Simulation summary

| compound | symmetry | system | method | remark | result | measured |
|---|---|---|---|---|---|---|
| Li<sub>4</sub>NH | I4<sub>1</sub>/a | - | RPBE | - | cell volume per atom 10.3 Å3/atom | volume 9.79 Å³/atom (293 K, diffraction) |
| monoclinic HfO2 | P21/c | (001) surface, 10.3 Å film | GGA-PBEsol | - | electron affinity χ 3.37 eV | HfO2 (phase not stated): electron affinity 2.5 eV |
| MgZnO2 | R-3m | (11-20) surface, 6.0 Å film | MACE-MPA-0 (machine-learned potential) | - | surface energy γ 1.66 J m⁻² | - |
| Na<sub>2</sub>AgIn<sub>3</sub>S<sub>6</sub> | C2/m | - | r2SCAN+D4 | - | reciprocal of the direction-averaged inverse hole effective mass 0.496 m_0; G<sub>VRH</sub> 32.94 GPa; Young's modulus E in the Hill approximation 84.04 GPa; enthalpy of mixing ΔH<sub>mix</sub> from the R-3m end members NaInS<sub>2</sub> and AgInS<sub>2</sub> -0.719 meV atom⁻¹; Voigt-Reuss-Hill Poisson ratio ν<sub>VRH</sub> 0.276; longitudinal wave velocity of the polycrystalline aggregate 4.752 km s⁻¹ | - |
| MgSb<sub>2</sub>O<sub>6</sub> | P4<sub>2</sub>/mnm | Va<sub>Sb</sub><sup>×</sup> center, calculated in a cell of 36 atoms | GGA-PBEsol | - | total magnetization of the cell 5 μB; maximum site-projected spin moment 0.680 μB | - |
| TiFe<sub>3</sub>Co<sub>2</sub> | Cmmm | (100) facet, d<sub>slab</sub> = 8.0 Å | GGA-PBEsol | doubtful | workfunction 4.67 eV | - |
| In<sub>3</sub>AlGa<sub>2</sub>N<sub>6</sub> | P31m | - | GW (G0W0 from PBE) | - | computed bandgap energy 0.93 eV | - |
| LaB<sub>6</sub> | Pm-3m | (111) facet, d<sub>slab</sub> = 4.8 Å | GGA-PBEsol | - | average nearest-neighbour interatomic distance 1.809 angstrom; slab thickness between the outermost nuclei 3.084 angstrom; shortest interatomic distance 1.620 angstrom | - |
| HgZn7Se8 | Pm | - | GGA-PBE | - | formation energy -0.63 eV atom⁻¹ | - |
| 1T-PtSe<sub>2</sub> | P-3m1 | Se<sub>Pt</sub><sup>×</sup> center, Pt-rich chemical potentials, 27 atoms per supercell, biaxial ε<sub>∥</sub> = +1.5% in (0001) | PBE+D3(BJ) | - | E<sub>f</sub> 2.14 eV | - |
| La<sub>3</sub>ThZn<sub>2</sub> | Fmm2 | - | PET-MAD-S 1.6 (machine-learned potential) | doubtful: it relaxed to a cell whose proportions differ from the given one's by over 8% | cell volume per atom 28.4 Å3/atom | - |
| GeSiCSn | P3m1 | (11-20) facet, d<sub>slab</sub> = 5.6 Å | GGA-PBE | doubtful: it includes the strain energy of another functional's geometry | surface energy γ 0.95 J m⁻² | - |
| ordered KMg<sub>0.5</sub>Zn<sub>0.5</sub>F<sub>3</sub> | Fm-3m | Mg<sub>K</sub><sup>×</sup> center, supercell size: 30 atoms, reference: pure elements | MACE-MPA-0 (machine-learned potential) | - | E<sub>f</sub> 1.13 eV | - |
| ordered AlP<sub>0.5</sub>As<sub>0.5</sub> | Cm | (010) facet, d<sub>slab</sub> = 6.0 Å | r2SCAN meta-GGA | doubtful: it includes the strain energy of another functional's geometry | surface energy γ 1.00 J m⁻² | - |
| ScAgP<sub>2</sub>S<sub>6</sub> | P-31c | nanosheet, 1L | r2SCAN meta-GGA | - | electron affinity χ 4.07 eV | - |
| ordered MnSi<sub>0.5</sub>Ge<sub>0.5</sub> | P2<sub>1</sub> | (001) facet, d<sub>slab</sub> = 4.6 Å | r2SCAN meta-GGA | doubtful: it includes the strain energy of another functional's geometry | surface energy γ 1.24 J m⁻² | - |
| GaNbO<sub>4</sub> | Cmmm | (010) facet, d<sub>slab</sub> = 10.0 Å | RPBE | - | electron affinity χ 5.32 eV | - |
| ordered CdS<sub>0.75</sub>Te<sub>0.25</sub> | Pmm2 | - | PET-OMat-S (machine-learned potential) | - | cell volume per atom 28.4 Å3/atom | - |
| ordered Zr<sub>0.5</sub>Ti<sub>0.5</sub>Si<sub>2</sub> | Amm2 | (010) facet, d<sub>slab</sub> = 5.4 Å | GGA-PBE | - | average nearest-neighbour interatomic distance 2.520 angstrom; slab thickness between the outermost nuclei 3.940 angstrom; shortest interatomic distance 2.380 angstrom | - |
| In<sub>3</sub>Ga<sub>2</sub>Al<sub>3</sub>P<sub>7</sub>N | Cm | - | GGA-PBEsol | - | mean separation ⟨d⟩ between phosphorus and its 4 closest neighbors 2.419 angstrom; mean separation ⟨d⟩ between nitrogen and its 4 closest neighbors 2.142 angstrom | - |
| ordered Ge<sub>0.5</sub>Si<sub>0.5</sub>O<sub>2</sub> | Pmmm | - | GGA-PBEsol | - | reciprocal of the direction-averaged inverse hole effective mass 1.327 m_0 | - |
| Mo2SSe3 | P-1 | - | rev-vdW-DF2 | - | computed largest spacing between adjacent energy levels near the Fermi level 0.771 eV; computed HOMO-LUMO energy gap ΔE<sub>HL</sub> 0.771 eV | - |
| HfTiSe2Te2 | P2/m | - | DFT-LDA | - | electronic density of states near the Fermi level (within about 0.2 eV) 0.304 states/eV per atom | - |
| Cu3Au-type MnPt<sub>3</sub> | - | - | r2SCAN+rVV10 | - | electronic density of states near the Fermi level (within about 0.4 eV) 0.689 states/eV per atom; spin polarization ratio near the Fermi energy 15.53 %; maximum site-projected spin moment 4.086 μB | ordered moment 3.6 μB (Cu3Au type, for Mn, 77 K, neutron diffraction and magnetization) |
| MoS2 | - | neutral S-on-Mo antisite in a sheet, 36-atom cell | HSE06@PBE | - | computed largest spacing between adjacent energy levels near the Fermi level 0.819 eV; computed HOMO-LUMO energy gap ΔE<sub>HL</sub> 0.819 eV | - |
| Sb<sub>2</sub>Te<sub>3</sub> | - | Va<sub>Te</sub><sup>×</sup> center (3-fold site) in a sheet, calculated in a cell of 35 atoms | GGA-PBE | - | separation of the outermost nuclei along the surface normal 7.379 angstrom; average outward breathing displacement of the defect's nearest neighbours -0.067 angstrom; greatest distance moved by any host atom 0.101 angstrom | - |
| Sc<sub>2</sub>InN<sub>3</sub> | P2<sub>1</sub>/m | - | HSE06 hybrid DFT | - | computed bandgap energy 2.35 eV | - |
| NaCdP | P6<sub>3</sub>mc | Li<sub>Cd</sub> center, 1/8 substitution | r2SCAN meta-GGA | doubtful: it includes the strain energy of another functional's geometry | ΔE<sub>sub</sub> 0.05 eV | - |
| W<sub>2</sub>MoGe<sub>2</sub>Si<sub>4</sub> | Imm2 | (010) facet, d<sub>slab</sub> = 14.7 Å | r2SCAN meta-GGA | - | electronic density of states near the Fermi level (within about 0.2 eV) 0.469 states/eV per atom | - |
| Ge4SnSiN8 | P1 | - | SevenNet-0 (machine-learned potential) | - | bulk modulus B 171 GPa | - |
| Al$_{2}$LaCeSi$_{2}$ | Imm2, orthorhombic | - | PET-OMat-S (machine-learned potential) | without LO-TO splitting | highest optical phonon frequency at Γ 425 1/cm | - |
| CuAu-I ordered In<sub>0.5</sub>Ga<sub>0.5</sub>As | - | In<sub>Ga</sub><sup>×</sup> center, supercell size: 32 atoms, reference: pure elements | MACE-MPA-0 (machine-learned potential) | - | E<sub>f</sub> 0.18 eV | - |